First-principles data

TlCa3InTe4 [P-3m1, trigonal] was studied in r2SCAN, where its bulk elastic modulus equals 29 GPa.
Within r2SCAN, Hf3GeSi5 [Cmcm] is found to have a bulk elastic modulus of 134 GPa.
Ti8C3N4 [R-3m, rhombohedral] was studied in PBEsol, where its bulk elastic modulus equals 258 GPa.
Th2CTe [R-3m, rhombohedral] was studied in r2SCAN, where its bulk elastic modulus equals 105 GPa.
Ni2Pd4Pt3 [I4mm] was studied in r2SCAN, where its bulk elastic modulus equals 214 GPa.
KNaTiGeO5 [P1, triclinic] was studied in r2SCAN, where its bulk elastic modulus equals 17 GPa.
KTh2Ga2Ge2N2 [R-3m, rhombohedral] was studied in r2SCAN+rVV10, where its bulk elastic modulus equals 65 GPa.
Within r2SCAN, WSiO5 [C2/c, monoclinic] is found to have a bulk elastic modulus of 84 GPa.
Ti2TaC2Bi [P63/mmc, hexagonal] was studied in r2SCAN, where its bulk elastic modulus equals 160 GPa.
Li17Zr9N17 [P3m1, trigonal] was studied in r2SCAN, where its bulk elastic modulus equals 134 GPa.
Co2Ga4O9 [P-3c1] was studied in r2SCAN+U, where its bulk elastic modulus equals 244 GPa.
Within r2SCAN, Ga2S3 [I-4, tetragonal] is found to have a bulk elastic modulus of 41 GPa. In the lab, Ga2S3 (Cc) shows a bulk modulus of 49 GPa (powder, high-pressure X-ray diffraction data of Lai et al.).